DFT results

Q: What does rVV10 give for columbite NiNb₂O₆?
A: The local spin moment on Ni is 1.54 μB.

Task: estimate the HSEsol result for penroseite (NiSe₂).
Answer: local spin moment on Ni 1.41 μB

Q: What does PBE0 give for CuAl2-type Zr₂Ni?
A: The local spin moment on Ni is 0.00 μB.

Q: What does PBEsol give for monoclinic NiPS₃ (C2/m)?
A: The local spin moment on Ni is 1.00 μB.
When it is measured, the ordered moment is 1.05 μB (for Ni, by neutron diffraction).

Task: estimate the optB88-vdW result for alpha-NiS (P63/mmc).
Answer: local spin moment on Ni 0.00 μB
Measurements on it find an ordered moment of 1.45 μB (powder, for Ni, 4.2 K, neutron diffraction).

Q: What does vdW-DF-cx give for Heusler Ni2TiGa (Fm-3m)?
A: The local spin moment on Ni is 0.00 μB and the local spin moment on Ti is 0.00 μB.

Task: estimate the PBE+U result for NiTa2O6 (P42/mnm).
Answer: local spin moment on Ni 1.73 μB
Experimentally, it has an ordered moment of 1.93 μB (tri-rutile, for Ni, 2 K, neutron powder diffraction).

Q: What does BLYP give for face-centered cubic Ni?
A: The local spin moment on Ni is 0.67 μB.
Measurements on it find an ordered moment of 0.6 μB (fcc, for Ni, 0 K, neutron diffraction).

Task: estimate the vdW-DF-cx result for heazlewoodite (Ni₃S₂).
Answer: local spin moment on Ni 0.00 μB

Q: What does r²SCAN-L give for CdCl2-type NiCl₂?
A: The local spin moment on Ni is 1.56 μB.
Experimentally, it has an ordered moment of 2.11 μB (CdCl2 type, for Ni).

Task: estimate the LAK result for Heusler Ni₂TiIn.
Answer: local spin moment on Ni 0.53 μB and local spin moment on Ti 0.05 μB

Task: estimate the vdW-DF2 result for pyrite-type NiS₂.
Answer: local spin moment on Ni 1.04 μB
Measurements on it find an ordered moment of 1.17 μB (for Ni).